Relaxed structures from a DFT study of Fe on Zr's site in HfZrO4 (Cmmm)

They can include metastable forms and reference structures, such as a clean host or a free molecule. Learned potentials proposed many of the starting structures, and made any amorphous part.

A periodic cell (FeHf12O48Zr11, charge -2, net moment 4 μB), relaxed in HSE06 with forces of up to 0.15 eV/Å left:
72
Lattice="6.855 -6.8707 0 -6.855 -6.8707 0 0 0 -9.7154" pbc="T T T"
Hf -3.425 -10.252 -9.696
Hf -3.425 -3.494 -9.696
O -0.02 -12.406 -8.099
Zr 0.002 -10.307 -8.099
O -3.426 -8.983 -8.1
O 3.429 -8.987 -8.1
O 0.023 -8.209 -8.1
Fe -3.426 -6.872 -8.1
Zr 3.429 -6.872 -8.099
O 0.022 -5.535 -8.099
O -3.426 -4.761 -8.099
O 3.429 -4.757 -8.099
Zr 0.002 -3.437 -8.099
O -0.019 -1.338 -8.1
Hf -3.426 -10.25 -6.503
O -1.328 -10.295 -6.479
O 1.331 -10.32 -6.478
Hf -6.809 -6.872 -6.483
Hf -0.046 -6.872 -6.482
O 2.098 -6.872 -6.481
O 4.76 -6.872 -6.482
Hf -3.426 -3.492 -6.504
O -1.328 -3.448 -6.48
O 1.33 -3.424 -6.478
O -4.815 -6.874 -6.389
O -2.04 -6.875 -6.394
O -0.034 -12.403 -4.853
Zr 0 -10.308 -4.862
O 3.43 -8.981 -4.868
O 0.034 -8.212 -4.854
Zr -3.427 -6.872 -4.92
Zr 3.428 -6.872 -4.871
O 0.033 -5.532 -4.854
O 3.43 -4.763 -4.868
Zr 0 -3.436 -4.862
O -0.035 -1.341 -4.853
O -3.424 -8.99 -4.847
O -3.424 -4.755 -4.848
O -1.33 -10.297 -3.241
O 1.333 -10.318 -3.244
Hf 3.429 -10.288 -3.242
Hf -6.829 -6.872 -3.241
O -4.777 -6.872 -3.243
O -2.075 -6.872 -3.241
Hf -0.022 -6.872 -3.243
O 2.097 -6.872 -3.243
O 4.761 -6.872 -3.241
Hf 3.429 -3.456 -3.242
O -1.33 -3.446 -3.241
O 1.333 -3.427 -3.244
O -0.031 -12.403 -1.631
Zr 0.003 -10.307 -1.622
O -3.428 -8.989 -1.636
O 3.428 -8.981 -1.616
O 0.037 -8.211 -1.631
Zr -3.425 -6.872 -1.564
Zr 3.43 -6.872 -1.614
O 0.038 -5.533 -1.631
O -3.427 -4.755 -1.637
O 3.428 -4.763 -1.616
Zr 0.003 -3.437 -1.622
O -0.03 -1.341 -1.63
O -4.812 -6.869 -0.09
O -2.037 -6.87 -0.095
O -1.327 -10.295 -0.006
O 1.331 -10.319 -0.004
Hf -6.806 -6.872 -0.001
Hf -0.043 -6.872 -0.001
O 2.098 -6.872 -0.002
O 4.76 -6.872 -0.002
O -1.327 -3.449 -0.006
O 1.331 -3.425 -0.004

A periodic cell (FeHf12O48Zr11, charge -4), relaxed in HSE06 with forces of up to 0.20 eV/Å left:
72
Lattice="6.855 -6.8707 0 -6.855 -6.8707 0 0 0 -9.7154" pbc="T T T"
O 1.342 -10.315 -9.693
Hf -6.814 -6.864 -9.711
O 4.745 -6.894 -9.712
Hf -3.413 -3.518 -9.666
Hf 3.464 -3.487 -9.702
O 1.341 -3.419 -9.697
O -3.145 -9.033 -8.292
O -0.093 -12.386 -8.113
Zr -0.033 -10.289 -8.099
O 3.427 -8.943 -8.097
O 0.021 -8.206 -8.122
Zr 3.4 -6.835 -8.095
O 0.025 -5.523 -8.096
O 3.4 -4.753 -8.063
O -3.384 -4.667 -8.09
Zr -0.009 -3.434 -8.091
O 0.033 -1.322 -8.064
Fe -3.675 -7.53 -7.305
Hf -0.038 -13.684 -6.471
O 1.312 -10.313 -6.478
O -1.327 -10.237 -6.461
Hf -3.436 -10.011 -6.492
Hf -0.07 -6.87 -6.483
O 2.073 -6.898 -6.478
O 4.722 -6.868 -6.473
Hf -3.439 -3.497 -6.516
O -1.315 -3.421 -6.472
O 1.333 -3.393 -6.48
O -2.023 -6.956 -6.436
O -4.955 -6.518 -6.305
Zr -0.012 -10.295 -4.855
Zr -3.481 -6.953 -4.942
Zr 3.387 -6.85 -4.866
O 0.017 -5.527 -4.87
O -3.356 -4.753 -4.858
O 3.412 -4.767 -4.871
Zr 0.007 -3.425 -4.859
O -0.025 -1.333 -4.864
O -0.142 -12.38 -4.821
O 3.423 -8.975 -4.84
O 0.039 -8.204 -4.835
O -3.343 -9.009 -4.637
O 1.355 -10.347 -3.269
Hf -3.402 -3.474 -3.255
O -1.3 -10.322 -3.206
Hf -6.835 -6.867 -3.238
O -4.816 -6.881 -3.242
O -2.068 -6.865 -3.239
Hf -0.066 -6.858 -3.231
O 2.084 -6.861 -3.24
O 4.746 -6.887 -3.246
Hf 3.453 -3.551 -3.227
O -1.308 -3.447 -3.231
O 1.338 -3.44 -3.245
O -0.026 -12.408 -1.632
Zr 0.059 -10.308 -1.624
O -3.439 -9.048 -1.629
O 3.426 -9.003 -1.635
O 0.088 -8.219 -1.642
Zr 3.428 -6.94 -1.621
O 0.089 -5.508 -1.639
O -3.452 -4.767 -1.624
O 3.454 -4.845 -1.604
Zr 0.037 -3.428 -1.615
O -0.07 -1.342 -1.635
Zr -3.44 -6.933 -1.525
O -1.954 -6.838 -0.258
O -1.281 -10.371 -0.054
O -4.87 -6.918 -0.141
Hf -0.04 -6.859 -0.006
O 2.103 -6.868 -0.009
O -1.306 -3.428 -0.009

A periodic cell (FeHf12O48Zr11, charge -4, net moment 2 μB), relaxed in HSE06:
72
Lattice="6.855 -6.8707 0 -6.855 -6.8707 0 0 0 -9.7154" pbc="T T T"
O 1.331 -10.321 -9.7
Hf -3.427 -3.541 -9.661
O -3.314 -9.054 -8.314
O -0.076 -12.397 -8.111
Zr -0.029 -10.302 -8.1
O 3.434 -8.964 -8.095
O 0.01 -8.209 -8.11
Zr 3.426 -6.852 -8.093
O 0.056 -5.529 -8.104
O 3.415 -4.772 -8.063
O -3.412 -4.696 -8.075
Zr -0.014 -3.44 -8.098
O -0.011 -1.337 -8.093
Fe -3.624 -7.388 -7.458
Hf -0.012 -13.727 -6.481
O 1.308 -10.319 -6.476
O -1.339 -10.228 -6.478
Hf -3.446 -10.025 -6.514
Hf -0.018 -6.866 -6.479
O 2.111 -6.893 -6.474
O 4.741 -6.871 -6.471
Hf -3.442 -3.501 -6.502
O -1.32 -3.439 -6.471
O 1.327 -3.382 -6.488
O -1.942 -6.744 -6.321
O -4.956 -6.526 -6.263
Zr -0.022 -10.309 -4.86
Zr -3.44 -6.916 -4.937
Zr 3.416 -6.846 -4.859
O 3.419 -4.755 -4.882
Zr 0.006 -3.44 -4.86
O -0.018 -1.343 -4.862
O -0.152 -12.388 -4.822
O 3.425 -8.97 -4.843
O 0.046 -8.216 -4.842
O 0.102 -5.522 -4.842
O -3.385 -4.734 -4.835
O -3.393 -8.993 -4.681
O 1.338 -10.343 -3.261
O -1.316 -10.304 -3.215
Hf -6.819 -6.868 -3.243
O -4.805 -6.878 -3.221
O -2.052 -6.875 -3.217
Hf -0.047 -6.871 -3.239
O 2.097 -6.887 -3.237
O 4.757 -6.906 -3.236
Hf -3.419 -3.457 -3.246
O -1.319 -3.452 -3.238
Hf 3.437 -3.521 -3.244
O 1.33 -3.429 -3.238
O -0.036 -12.405 -1.637
Zr 0.034 -10.31 -1.623
O -3.437 -9.052 -1.625
O 3.424 -9.009 -1.614
O 0.087 -8.223 -1.635
Zr 3.428 -6.947 -1.617
O 0.078 -5.522 -1.641
O -3.444 -4.77 -1.625
O 3.434 -4.848 -1.641
Zr 0.016 -3.435 -1.62
O -0.064 -1.349 -1.631
Zr -3.431 -6.937 -1.523
O -1.971 -6.856 -0.196
O -4.855 -6.894 -0.124
O -1.302 -10.361 -0.038
Hf -6.806 -6.866 -0.005
Hf -0.037 -6.866 -0.006
O 2.108 -6.876 -0.001
O 4.756 -6.878 -0.003
O -1.323 -3.453 -0.008
O 1.323 -3.451 0
Hf 3.437 -3.529 -0.006

A periodic cell (FeHf12O48Zr11, charge -4, net moment 2 μB), relaxed in HSE06 with forces of up to 0.14 eV/Å left:
72
Lattice="6.855 -6.8707 0 -6.855 -6.8707 0 0 0 -9.7154" pbc="T T T"
Hf -3.424 -10.254 -9.695
Hf -3.424 -3.488 -9.694
O -0.014 -12.411 -8.099
Zr 0.001 -10.307 -8.1
O -3.426 -8.971 -8.099
O 3.429 -9.008 -8.099
O 0.017 -8.204 -8.1
Fe -3.426 -6.873 -8.099
Zr 3.429 -6.872 -8.1
O 0.017 -5.541 -8.101
O -3.426 -4.773 -8.1
O 3.429 -4.736 -8.1
Zr 0.002 -3.437 -8.1
O -0.014 -1.333 -8.099
Hf -3.427 -10.256 -6.505
O -1.329 -10.29 -6.481
O 1.331 -10.323 -6.475
Hf -6.823 -6.873 -6.482
Hf -0.027 -6.872 -6.485
O 2.096 -6.872 -6.481
O 4.765 -6.872 -6.479
Hf -3.427 -3.49 -6.505
O -1.328 -3.455 -6.48
O 1.331 -3.421 -6.477
O -4.813 -6.871 -6.401
O -2.037 -6.87 -6.392
O -0.029 -12.41 -4.851
Zr -0.003 -10.308 -4.861
O -3.427 -8.98 -4.851
O 3.433 -9.002 -4.868
O 0.031 -8.205 -4.855
Zr -3.428 -6.872 -4.925
Zr 3.432 -6.872 -4.867
O 0.035 -5.539 -4.855
O 3.432 -4.742 -4.867
Zr 0 -3.437 -4.861
O -0.026 -1.335 -4.852
O -3.427 -4.764 -4.849
O -1.33 -10.291 -3.24
O 1.333 -10.324 -3.244
Hf 3.429 -10.289 -3.242
Hf -6.839 -6.872 -3.24
O -4.772 -6.872 -3.238
O -2.08 -6.872 -3.246
Hf -0.013 -6.872 -3.244
O 2.094 -6.872 -3.246
O 4.764 -6.872 -3.238
O -1.33 -3.454 -3.243
Hf 3.429 -3.455 -3.241
O 1.333 -3.419 -3.241
O -0.028 -12.409 -1.629
Zr 0.006 -10.307 -1.622
O -3.425 -8.98 -1.635
O 3.426 -9.002 -1.616
O 0.033 -8.205 -1.633
Zr -3.424 -6.872 -1.558
Zr 3.426 -6.872 -1.617
O 0.03 -5.538 -1.632
O -3.425 -4.764 -1.633
O 3.425 -4.742 -1.616
Zr 0.003 -3.436 -1.623
O -0.032 -1.335 -1.629
O -4.815 -6.874 -0.092
O -2.038 -6.873 -0.084
O -1.328 -10.291 -0.009
O 1.332 -10.325 -0.003
Hf -6.825 -6.872 0.001
Hf -0.029 -6.871 -0.002
O 2.094 -6.872 -0.005
O 4.762 -6.872 -0.003
O -1.328 -3.452 -0.007
O 1.331 -3.418 -0.004

A periodic cell (FeHf12O48Zr11, charge +1, net moment 3 μB), relaxed in DD-RSH-CAM with forces of up to 0.17 eV/Å left:
72
Lattice="6.855 -6.8707 0 -6.855 -6.8707 0 0 0 -9.7154" pbc="T T T"
O -1.35 -10.275 -9.7
O -4.764 -6.853 -9.69
O -2.125 -6.853 -9.657
Hf -0.056 -6.861 -9.698
O 2.098 -6.873 -9.701
O 1.355 -3.414 -9.7
Fe -3.565 -6.692 -8.159
O -0.012 -12.404 -8.102
Zr 0.009 -10.307 -8.101
O 3.444 -8.991 -8.102
O -3.413 -8.869 -8.092
O 0.005 -8.19 -8.078
Zr 3.497 -6.903 -8.125
O 0.023 -5.535 -8.08
O -3.428 -4.771 -8.091
O 3.441 -4.752 -8.101
Zr -0.013 -3.424 -8.1
O -0.013 -1.323 -8.104
O -1.352 -10.281 -6.497
O 1.328 -10.296 -6.477
Hf -6.813 -6.864 -6.494
O -4.724 -6.863 -6.544
Hf 0.163 -6.862 -6.484
O 2.163 -6.867 -6.482
O 4.782 -6.87 -6.471
O -2.08 -6.846 -6.55
Hf -3.427 -3.453 -6.487
O -1.323 -3.437 -6.474
O 1.359 -3.413 -6.502
Hf 3.432 -3.56 -6.412
O 0.016 -12.407 -4.862
Zr 0.002 -10.298 -4.86
O -3.415 -8.984 -4.89
O 3.436 -9.008 -4.856
O -0.009 -8.185 -4.885
O 0.006 -5.539 -4.883
O -3.412 -4.802 -4.885
Zr 0.005 -3.419 -4.861
O 0.029 -1.317 -4.862
Zr -3.578 -6.89 -4.798
Zr 3.48 -6.933 -4.841
O 3.436 -4.784 -4.834
O -2.134 -6.885 -3.254
O 2.086 -6.897 -3.259
Hf -3.422 -10.274 -3.242
O -1.33 -10.295 -3.247
O 1.33 -10.305 -3.246
O -4.778 -6.883 -3.208
Hf -0.037 -6.861 -3.245
O 4.75 -6.895 -3.227
Hf 6.826 -6.859 -3.23
Hf -3.422 -3.478 -3.238
O -1.32 -3.439 -3.248
O 1.34 -3.429 -3.247
O 3.42 -4.784 -1.654
O -0.011 -12.4 -1.622
Zr 0.005 -10.291 -1.625
O -3.422 -9.004 -1.608
O 3.423 -9.009 -1.633
O -0.024 -8.186 -1.618
Zr 3.364 -6.932 -1.62
O -0.008 -5.539 -1.621
O -3.422 -4.783 -1.618
Zr 0.008 -3.427 -1.627
O 0.004 -1.324 -1.622
Zr -3.386 -6.894 -1.543
Hf 3.429 -3.555 -0.079
O 1.328 -10.301 -0.007
Hf -6.84 -6.864 -0.009
O 4.751 -6.868 -0.029
Hf -3.421 -3.469 -0.003
O -1.321 -3.444 -0.01

A periodic cell (FeHf12O48Zr11, net moment 4 μB), relaxed in DD-RSH-CAM with forces of up to 0.12 eV/Å left:
72
Lattice="6.855 -6.8707 0 -6.855 -6.8707 0 0 0 -9.7154" pbc="T T T"
Hf -3.426 -10.268 -9.697
Hf -6.849 -6.872 -9.702
Hf 0.001 -6.872 -9.7
Hf -3.426 -3.477 -9.696
O -4.707 -6.873 -9.612
O -2.151 -6.873 -9.604
O -0.016 -12.413 -8.1
Zr 0.002 -10.307 -8.1
O -3.426 -8.973 -8.099
O 3.429 -8.98 -8.1
O 0.019 -8.202 -8.099
Fe -3.426 -6.877 -8.101
Zr 3.428 -6.872 -8.101
O 0.018 -5.542 -8.099
O -3.426 -4.77 -8.099
O 3.429 -4.762 -8.1
Zr 0.002 -3.437 -8.1
O -0.016 -1.331 -8.1
O -4.698 -6.873 -6.595
O -2.148 -6.873 -6.586
Hf -3.426 -10.268 -6.502
O -1.324 -10.309 -6.478
O 1.327 -10.305 -6.479
Hf -0.001 -6.872 -6.498
O 2.088 -6.872 -6.481
O 4.771 -6.872 -6.481
Hf 6.852 -6.872 -6.502
Hf -3.426 -3.476 -6.503
O -1.324 -3.435 -6.478
O 1.327 -3.439 -6.479
O 0.043 -12.424 -4.875
Zr 0.003 -10.307 -4.865
O -3.427 -8.969 -4.861
O 3.429 -8.979 -4.861
O -0.036 -8.191 -4.872
Zr -3.417 -6.872 -4.889
Zr 3.426 -6.872 -4.861
O -0.036 -5.553 -4.872
O -3.427 -4.775 -4.861
O 3.429 -4.764 -4.861
Zr 0.003 -3.437 -4.865
O 0.043 -1.32 -4.874
O -1.325 -10.324 -3.243
O 1.328 -10.291 -3.242
Hf 3.429 -10.288 -3.242
Hf -6.834 -6.872 -3.243
O -4.737 -6.872 -3.239
O -2.114 -6.872 -3.243
Hf -0.017 -6.872 -3.241
O 2.089 -6.871 -3.241
O 4.769 -6.871 -3.243
O 1.328 -3.453 -3.242
Hf 3.429 -3.455 -3.242
O -1.325 -3.42 -3.243
O 0.039 -12.423 -1.613
Zr 0.001 -10.308 -1.619
O -3.425 -8.97 -1.623
O 3.429 -8.979 -1.623
O -0.038 -8.191 -1.611
Zr -3.433 -6.872 -1.588
Zr 3.432 -6.872 -1.622
O -0.038 -5.553 -1.611
O -3.425 -4.774 -1.622
O 3.429 -4.764 -1.622
Zr 0 -3.436 -1.619
O 0.038 -1.321 -1.613
O -1.324 -10.309 -0.006
O 1.327 -10.306 -0.006
O 2.087 -6.872 -0.003
O 4.77 -6.872 -0.003
O -1.324 -3.434 -0.005
O 1.327 -3.438 -0.006

A periodic cell (FeHf12O48Zr11, charge -1, net moment 5 μB), relaxed in DD-RSH-CAM with forces of up to 0.10 eV/Å left:
72
Lattice="6.855 -6.8707 0 -6.855 -6.8707 0 0 0 -9.7154" pbc="T T T"
Hf -3.426 -10.257 -9.701
Hf -6.813 -6.872 -9.71
O -4.748 -6.872 -9.684
O -2.104 -6.872 -9.684
Hf -0.038 -6.872 -9.71
Hf -3.426 -3.487 -9.701
O -0.013 -12.411 -8.1
Zr 0.002 -10.307 -8.1
O 3.429 -8.998 -8.1
O -3.426 -8.947 -8.1
O 0.016 -8.204 -8.1
Fe -3.426 -6.872 -8.1
Zr 3.429 -6.872 -8.1
O 0.017 -5.54 -8.1
O -3.426 -4.798 -8.1
O 3.429 -4.746 -8.1
Zr 0.001 -3.437 -8.1
O -0.013 -1.333 -8.099
Hf -3.426 -10.257 -6.499
O -1.324 -10.299 -6.479
O 1.328 -10.316 -6.479
Hf -6.814 -6.872 -6.489
O -4.748 -6.872 -6.515
O -2.104 -6.872 -6.515
Hf -0.038 -6.872 -6.49
O 2.095 -6.872 -6.483
O 4.763 -6.872 -6.483
Hf -3.426 -3.488 -6.499
O -1.325 -3.445 -6.479
O 1.328 -3.428 -6.479
O 0.008 -12.414 -4.862
Zr 0.002 -10.307 -4.863
O -3.426 -8.98 -4.851
O 3.429 -8.986 -4.87
O -0.006 -8.201 -4.862
Zr -3.426 -6.872 -4.91
Zr 3.429 -6.872 -4.872
O -0.005 -5.543 -4.862
O -3.426 -4.765 -4.851
O 3.429 -4.758 -4.87
Zr 0.001 -3.437 -4.863
O 0.008 -1.33 -4.862
O -1.325 -10.315 -3.242
O 1.328 -10.3 -3.242
Hf 3.429 -10.289 -3.242
Hf -6.834 -6.872 -3.241
O -4.752 -6.872 -3.242
O -2.099 -6.872 -3.241
Hf -0.017 -6.872 -3.242
O 2.097 -6.872 -3.242
O 4.762 -6.872 -3.242
Hf 3.429 -3.455 -3.242
O -1.325 -3.429 -3.242
O 1.328 -3.444 -3.242
O 0.009 -12.414 -1.622
Zr 0.002 -10.307 -1.62
O -3.426 -8.979 -1.633
O 3.429 -8.986 -1.614
O -0.005 -8.201 -1.622
Zr -3.425 -6.872 -1.573
Zr 3.429 -6.872 -1.612
O -0.005 -5.543 -1.622
O -3.426 -4.765 -1.634
O 3.429 -4.758 -1.614
Zr 0.002 -3.437 -1.62
O 0.009 -1.33 -1.622
O -1.325 -10.299 -0.005
O 1.328 -10.316 -0.005
O 2.095 -6.872 -0.001
O 4.763 -6.872 -0.001
O -1.325 -3.445 -0.005
O 1.328 -3.428 -0.005

A periodic cell (FeHf12O48Zr11, charge -2, net moment 4 μB), relaxed in DD-RSH-CAM with forces of up to 0.10 eV/Å left:
72
Lattice="6.855 -6.8707 0 -6.855 -6.8707 0 0 0 -9.7154" pbc="T T T"
Hf -3.426 -10.266 -9.697
Hf -3.426 -3.48 -9.696
O -0.008 -12.409 -8.099
Zr 0.002 -10.307 -8.1
O -3.426 -9.008 -8.1
O 3.429 -8.982 -8.1
O 0.011 -8.206 -8.1
Fe -3.426 -6.872 -8.1
Zr 3.429 -6.872 -8.1
O 0.011 -5.538 -8.1
O 3.429 -4.762 -8.099
O -3.426 -4.736 -8.099
Zr 0.002 -3.437 -8.1
O -0.008 -1.335 -8.1
Hf -3.426 -10.264 -6.503
O -1.321 -10.297 -6.479
O 1.324 -10.317 -6.478
Hf -6.815 -6.872 -6.48
Hf -0.039 -6.872 -6.481
O 2.106 -6.872 -6.48
O 4.752 -6.872 -6.481
Hf -3.426 -3.479 -6.503
O -1.321 -3.446 -6.479
O 1.324 -3.426 -6.478
O -4.816 -6.872 -6.376
O -2.037 -6.872 -6.378
O -0.031 -12.405 -4.853
Zr 0.001 -10.308 -4.859
O -3.425 -8.995 -4.852
O 3.429 -8.981 -4.862
O 0.032 -8.21 -4.853
Zr -3.427 -6.871 -4.913
Zr 3.429 -6.872 -4.869
O 0.032 -5.535 -4.853
O 3.43 -4.763 -4.863
O -3.425 -4.749 -4.852
Zr 0.001 -3.437 -4.86
O -0.031 -1.339 -4.852
O -1.327 -10.297 -3.241
O 1.33 -10.318 -3.242
Hf 3.429 -10.289 -3.242
Hf -6.834 -6.872 -3.242
O -4.775 -6.872 -3.243
O -2.077 -6.872 -3.241
Hf -0.017 -6.872 -3.242
O 2.102 -6.872 -3.243
O 4.756 -6.872 -3.241
Hf 3.429 -3.455 -3.242
O -1.327 -3.447 -3.241
O 1.33 -3.427 -3.243
O -0.029 -12.405 -1.631
Zr 0.002 -10.307 -1.624
O -3.427 -8.995 -1.631
O 3.429 -8.981 -1.621
O 0.034 -8.21 -1.631
Zr -3.425 -6.873 -1.571
Zr 3.43 -6.872 -1.615
O 0.034 -5.534 -1.631
O 3.429 -4.764 -1.622
O -3.426 -4.749 -1.632
Zr 0.002 -3.437 -1.624
O -0.028 -1.339 -1.631
O -4.814 -6.872 -0.106
O -2.035 -6.872 -0.108
O -1.322 -10.298 -0.006
O 1.325 -10.318 -0.005
Hf -6.812 -6.872 -0.004
Hf -0.037 -6.872 -0.004
O 2.106 -6.872 -0.003
O 4.753 -6.872 -0.004
O -1.322 -3.447 -0.006
O 1.325 -3.427 -0.005

A periodic cell (FeHf12O48Zr11, charge -4), relaxed in DD-RSH-CAM with forces of up to 0.14 eV/Å left:
72
Lattice="6.855 -6.8707 0 -6.855 -6.8707 0 0 0 -9.7154" pbc="T T T"
O 1.33 -10.304 -9.691
Hf -3.421 -3.508 -9.667
Hf 3.452 -3.511 -9.707
O 1.331 -3.427 -9.702
O -3.182 -9.065 -8.282
O -0.092 -12.387 -8.119
Zr -0.039 -10.287 -8.098
O 3.429 -8.953 -8.087
O -0.007 -8.196 -8.108
Zr 3.411 -6.848 -8.091
O 0.036 -5.523 -8.104
O 3.399 -4.773 -8.08
O -3.395 -4.664 -8.098
Zr -0.008 -3.43 -8.091
O 0.036 -1.316 -8.066
Fe -3.673 -7.463 -7.432
Hf -0.011 -13.677 -6.47
O 1.299 -10.309 -6.477
O -1.326 -10.247 -6.459
Hf -3.44 -10.027 -6.472
Hf -0.064 -6.852 -6.481
O 2.084 -6.889 -6.476
O 4.732 -6.863 -6.471
Hf -3.447 -3.523 -6.502
O -1.311 -3.431 -6.47
O 1.329 -3.398 -6.477
O -2.016 -6.798 -6.383
O -4.939 -6.459 -6.319
Zr -3.479 -6.998 -4.955
Zr -0.017 -10.295 -4.853
Zr 3.396 -6.86 -4.863
O 0.052 -5.521 -4.851
O 3.411 -4.775 -4.855
Zr 0.007 -3.427 -4.858
O -0.003 -1.326 -4.87
O -0.14 -12.382 -4.813
O 3.426 -8.979 -4.847
O 0.019 -8.199 -4.846
O -3.377 -4.742 -4.839
O -3.32 -9.026 -4.624
O 1.342 -10.335 -3.264
Hf -3.411 -3.476 -3.258
O -1.297 -10.329 -3.201
Hf -6.833 -6.867 -3.237
O -4.807 -6.889 -3.248
O -2.073 -6.874 -3.24
Hf -0.064 -6.863 -3.236
O 2.092 -6.88 -3.238
O 4.748 -6.9 -3.241
Hf 3.449 -3.56 -3.219
O -1.305 -3.445 -3.234
O 1.332 -3.435 -3.239
O -0.021 -12.41 -1.633
Zr 0.048 -10.309 -1.621
O -3.442 -9.06 -1.619
O 3.43 -9.005 -1.628
O 0.088 -8.218 -1.644
Zr 3.427 -6.951 -1.618
O 0.081 -5.514 -1.641
O 3.453 -4.854 -1.607
O -3.447 -4.762 -1.623
Zr 0.029 -3.429 -1.616
O -0.067 -1.344 -1.634
Zr -3.437 -6.937 -1.535
O -1.956 -6.856 -0.264
O -1.285 -10.366 -0.05
O -4.863 -6.916 -0.144
Hf -6.812 -6.865 0
Hf -0.036 -6.863 -0.01
O 2.105 -6.886 -0.006
O 4.749 -6.903 0.001
O -1.304 -3.425 -0.004

A periodic cell (FeHf12O48Zr11, charge -4, net moment 4 μB), relaxed in DD-RSH-CAM:
72
Lattice="6.855 -6.8707 0 -6.855 -6.8707 0 0 0 -9.7154" pbc="T T T"
O 1.325 -10.327 -9.688
Hf -6.804 -6.874 -9.709
Hf -0.056 -6.871 -9.709
O 2.092 -6.913 -9.711
O 4.754 -6.918 -9.707
Hf -3.428 -3.507 -9.686
O -1.316 -3.452 -9.701
Hf 3.429 -3.461 -9.652
O 1.313 -3.437 -9.709
O -3.377 -8.955 -8.241
O -0.087 -12.391 -8.114
Zr -0.03 -10.295 -8.081
O 3.427 -8.998 -8.099
O 0.001 -8.201 -8.094
Fe -3.438 -6.928 -8.07
Zr 3.425 -6.824 -8.085
O 0.056 -5.525 -8.099
O -3.417 -4.751 -8.1
O 3.413 -4.775 -8.103
Zr 0.011 -3.423 -8.082
O -0.003 -1.333 -8.086
Hf 0.012 -13.705 -6.476
O 1.304 -10.325 -6.47
O -1.331 -10.227 -6.454
Hf -0.02 -6.852 -6.473
O 2.105 -6.898 -6.47
O 4.729 -6.879 -6.47
Hf -3.441 -3.512 -6.489
O -1.313 -3.456 -6.47
Hf -3.439 -9.963 -6.393
O -1.971 -6.761 -6.412
O -4.918 -6.646 -6.44
O 1.329 -3.362 -6.449
Zr -3.453 -7.063 -5.056
O 3.431 -8.995 -4.858
Zr 3.42 -6.858 -4.85
O -3.429 -4.745 -4.868
O -0.016 -1.334 -4.856
O -0.098 -12.393 -4.824
Zr -0.02 -10.304 -4.841
O 0.014 -8.206 -4.838
O 0.077 -5.526 -4.832
O 3.408 -4.8 -4.842
Zr -0.002 -3.434 -4.847
O -3.294 -9.021 -4.532
Hf -3.428 -3.503 -3.269
O -1.3 -10.371 -3.194
O 1.329 -10.318 -3.24
Hf -6.82 -6.872 -3.235
O -4.803 -6.906 -3.242
O -2.053 -6.878 -3.206
Hf -0.049 -6.87 -3.23
O 2.095 -6.904 -3.217
O 4.754 -6.905 -3.225
Hf 3.432 -3.6 -3.196
O -1.322 -3.454 -3.232
O 1.319 -3.455 -3.221
O -0.026 -12.415 -1.619
Zr 0.018 -10.313 -1.605
O -3.441 -9.049 -1.6
O 3.429 -9.028 -1.617
O 0.042 -8.22 -1.616
Zr -3.424 -6.959 -1.615
Zr 3.422 -6.947 -1.599
O 0.046 -5.532 -1.617
O 3.439 -4.858 -1.552
O -3.441 -4.78 -1.631
Zr 0.005 -3.437 -1.607
O -0.049 -1.349 -1.62
O -4.83 -6.868 -0.117
O -2.031 -6.854 -0.126
O -1.306 -10.318 -0.007

A periodic cell (FeHf12O48Zr11, charge -4, net moment 2 μB), relaxed in DD-RSH-CAM with forces of up to 0.15 eV/Å left:
72
Lattice="6.855 -6.8707 0 -6.855 -6.8707 0 0 0 -9.7154" pbc="T T T"
Hf -3.425 -10.258 -9.696
Hf -3.427 -3.486 -9.696
O -0.011 -12.426 -8.1
Zr 0.002 -10.307 -8.101
O -3.423 -8.989 -8.1
O 3.427 -8.973 -8.1
O 0.014 -8.189 -8.1
Fe -3.426 -6.872 -8.1
Zr 3.429 -6.872 -8.1
O 0.014 -5.555 -8.1
O -3.428 -4.755 -8.099
O 3.431 -4.771 -8.099
Zr 0.002 -3.437 -8.1
O -0.011 -1.319 -8.1
Hf -3.424 -10.258 -6.503
Hf -6.812 -6.872 -6.481
Hf -0.041 -6.872 -6.481
O 2.107 -6.872 -6.481
O 4.751 -6.872 -6.48
Hf -3.428 -3.486 -6.503
O -1.373 -10.299 -6.381
O 1.376 -10.314 -6.38
O -4.814 -6.873 -6.38
O -2.039 -6.873 -6.383
O -1.376 -3.444 -6.391
O 1.378 -3.429 -6.39
O -0.032 -12.419 -4.851
Zr 0.002 -10.308 -4.887
O 0.035 -8.196 -4.851
Zr -3.426 -6.872 -4.911
Zr 3.429 -6.872 -4.865
O 0.033 -5.548 -4.852
Zr 0.001 -3.436 -4.885
O -0.033 -1.326 -4.852
O -3.426 -8.98 -4.84
O 3.429 -8.965 -4.85
O -3.425 -4.764 -4.841
O 3.429 -4.779 -4.85
O -1.333 -10.296 -3.243
O 1.336 -10.319 -3.242
Hf 3.43 -10.293 -3.242
Hf -6.835 -6.873 -3.242
O -4.773 -6.87 -3.243
O -2.079 -6.874 -3.241
Hf -0.017 -6.871 -3.242
O 2.099 -6.874 -3.241
O 4.759 -6.871 -3.242
Hf 3.428 -3.451 -3.242
O -1.337 -3.448 -3.242
O 1.34 -3.425 -3.243
O -0.031 -12.419 -1.633
Zr 0.001 -10.307 -1.595
O -3.427 -8.98 -1.643
O 3.43 -8.965 -1.634
O 0.035 -8.196 -1.633
Zr -3.425 -6.872 -1.573
Zr 3.429 -6.872 -1.619
O 0.036 -5.547 -1.632
O -3.426 -4.764 -1.644
O 3.429 -4.779 -1.634
Zr 0.002 -3.437 -1.599
O -0.03 -1.326 -1.632
O -1.375 -10.301 -0.103
O 1.378 -10.315 -0.103
O -4.812 -6.872 -0.101
O -2.038 -6.871 -0.104
O -1.375 -3.444 -0.093
O 1.379 -3.43 -0.092
Hf -6.811 -6.872 -0.003
Hf -0.039 -6.872 -0.003
O 2.107 -6.872 -0.004
O 4.751 -6.872 -0.003
